Computed values

PBEsol run on CaLa5 in P4/mmm, (110) surface, 7.7 Å film finished: workfunction = 2.94 eV
PBEsol run on chalcopyrite ZnSnAs2 in #122, Sn-site Pt, 1 in 8 (remark: doubtful) finished: substitutional energy = 0.90 eV
r2SCAN run on tetragonal Cu2 Rb2 S4 Ti1 in #132, Ti-site In, 1 in 4 (remark: doubtful) finished: calculated largest E_g near the Fermi energy = 1.935 eV [observed: undoped Cu2 Rb2 S4 Ti1 (P42/mcm): band gap = 2.19 eV (optical absorption)]
PET-OMat-S (machine-learned potential) run on cubic Sc4 Se3 Te1 in #221 finished: G_H = 27.11 GPa, aggregate Young's modulus Y (VRH) = 72.44 GPa, highest Γ-point phonon frequency of the simulation cell = 270.5 1/cm, isotropic Poisson ratio (VRH) = 0.336, polycrystalline P-wave velocity = 4.621 km/s, isotropic aggregate V_S = 2.296 km/s